Simulation summary

tetragonal ordered PbS0.5Se0.5 in P4/nmm by DFT-LDA -> computed bandgap energy 0.24 eV [experiment: PbS0.5Se0.5 (alloy, Fm-3m): band gap 0.33 eV (300 K)]
demicheleite-(Br) (BiSBr) in Pnma by r2SCAN+D3(BJ) -> computed smallest valence-to-conduction band gap at the same k-point 2.366 eV [experiment: BiSBr (Pnma): smallest direct gap 2.03 eV (film, photothermal deflection spectroscopy)]
1T-WS2 in P-3m1 by GGA-PBE (remark: doubtful: it includes the strain energy of another functional's geometry) -> relative energy E_rel (reference: R3m structure) 293.9 meV/atom
rhombohedral lithium vanadium niobium sulfide (Li2VNbS6) in R-3 by SevenNet-l3i5 (machine-learned potential) -> Hill shear modulus 30.41 GPa, Young's modulus (Voigt–Reuss–Hill average) 77.55 GPa, stiffness matrix element C11 84.60 GPa, stiffness matrix element C12 28.78 GPa, stiffness matrix element C13 48.64 GPa, stiffness matrix element C33 110.8 GPa